DFT results

ordered CsCl<sub>0.6</sub>Br<sub>0.4</sub> (#71) by PBE (remark: doubtful: it includes the strain energy of another functional's geometry) → formation energy -2.0 eV/atom
ordered Ga<sub>1.5</sub>Al<sub>0.5</sub>O<sub>3</sub> (#146) by PBE → calculated band gap 3.0 eV; vs observed: Ga1.5Al0.5O3 (alloy, monoclinic beta, C2/m): band gap 5.15 eV (film, XPS energy loss onset)
CrMnNa<sub>2</sub>O<sub>4</sub> (#15) by r²SCAN → largest spin moment on one atom 3.750 μB
GeSi3 (Cmcm) by WC → calculated smallest direct gap 0.502 eV
rock-salt NbC (Fm-3m) by PBEsol → volume 11 Å³/atom; vs observed: volume 11.16 Å³/atom (diffraction)
CoCu<sub>2</sub>Ni<sub>3</sub>Sn<sub>6</sub> (#164) by MACE-MPA-0 (machine-learned potential) → lowest optical phonon at the zone centre (negative if imaginary) 50.04 cm⁻¹
CrCuSeTe (#156) by PBE → density of states within about 0.2 eV of the Fermi level 0.231 states/eV per atom, mean Fermi velocity 3.274 10⁵ m/s, spin polarisation near the Fermi level 66.75 %, largest spin moment on one atom 2.897 μB
GaIn<sub>3</sub>SSe<sub>3</sub> (#156), under biaxial strain of -1.5% in the (0001) plane by PET-OMat-S+D3(BJ) (machine-learned potential) → energy relative to the unstrained cell 3.587 meV/atom, mean in-plane stress, positive in tension -1.417 GPa
O<sub>6</sub>Pb<sub>2</sub>SnZr (#107) by SevenNet-l3i5 (machine-learned potential) → lowest optical phonon at the zone centre (negative if imaginary) -86.09 cm⁻¹
ordered Sn<sub>0.0625</sub>Ge<sub>0.0625</sub>Si<sub>0.875</sub> (#111) by PBEsol (remark: without LO-TO splitting) → highest zone-center phonon frequency 492 cm-1
ordered Ge<sub>0.8125</sub>Si<sub>0.1875</sub> (#156) by LDA (remark: doubtful: it includes the strain energy of another functional's geometry) → formation energy 0.0 eV/atom
AgMo (#129) by r²SCAN (remark: doubtful: it includes the strain energy of another functional's geometry) → formation energy 0.4 eV/atom